Task: estimate the the study of a defect in DD-RSH-CAM (with r²SCAN's lattice and size correction) result for nitrogen at an interstitial site (N_i) in 4H-zinc sulphide.
Answer: defect's donor level by DD-RSH-CAM, below the conduction-band bottom 2.46 eV, defect's acceptor level by DD-RSH-CAM, above the valence-band top 2.67 eV and defect's deepest level by DD-RSH-CAM, from the nearer band edge 1.66 eV

Q: What does r²SCANh give for HfTi12Sn3O32 [C2]?
A: The volume is 11 Å³/atom.

Task: estimate the r²SCAN result for Ru5In2Ga9 [I4/mmm].
Answer: density 8.95 g/cm³, energy above competing phases 227 meV/atom, cohesive energy 4.04 eV/atom and states at Fermi level 0.24 per eV per atom

Task: estimate the r²SCAN result for Ag3Al [P4/nmm].
Answer: energy of formation 0.0 eV/atom

Q: What does r²SCANh give for Ca15SnGe16O48 [Cm]?
A: The volume is 10 Å³/atom.

Q: What does r²SCAN+D4 give for Li2C2O2N8·4H2O [P-1]?
A: The bulk modulus is 29 GPa.

Q: What does r²SCAN give for Hf4NiGe4 [C2/m]?
A: The calculated band gap is 0.0 eV.

Q: What does r²SCAN+U give for the (111) surface of ScVO3 [Ibca] (on: cation) (remark: with the H2O split)?
A: The adsorption energy of H2O on a metal or metalloid ion is -1.84 eV and the adsorption energy of CO on a metal or metalloid ion less that of H2O is 1.16 eV.

Q: What does a hydrogen-like model (on r²SCAN's band mass) give for a gallium substitutional on cadmium (Ga_Cd) in ordered Cd0.5Zn0.5S [P-4m2] (remark: a hydrogen-like estimate)?
A: The defect's donor level, below the conduction-band bottom is 0.03 eV and the defect's deepest level, from the nearer band edge is 0.03 eV.

Task: estimate the r²SCAN result for Zr3Rh4Si4 [Immm].
Answer: shear modulus 96 GPa and Young's modulus 248 GPa

Q: What does r²SCAN, with faces that a learned potential relaxed and DFT didn't give for Ba7Ti2Nb4O21 [R-3m]?
A: The formation energy of a 5 nm particle, from slabs that a learned potential relaxed and DFT didn't is -3.148 eV per atom.

Q: What does GGA-PBEsol give for the (01-12) surface of Ba2Ca2Al15 [R-3m]?
A: The surface energy is 0.7 J/m2.

Task: estimate the r²SCAN result for hexagonal diamond Si [P63/mmc].
Answer: volume 20 Å³/atom
In the lab, Si (Fd-3m) shows a volume of 20.02 Å³/atom (300 K, diffraction).

Task: estimate the HSE result for Li2PbSiO4 [P3121].
Answer: calculated least direct gap 4.33 eV

Task: estimate the r²SCAN result for K16Na16(TeSeO2)(TeO3)15 [P1].
Answer: volume 19 Å³/atom

Task: estimate the PBE0 result for Zn7MnHf8F48 [R-3] (remark: the magnetic order is undecided).
Answer: net moment 0.1 μB/atom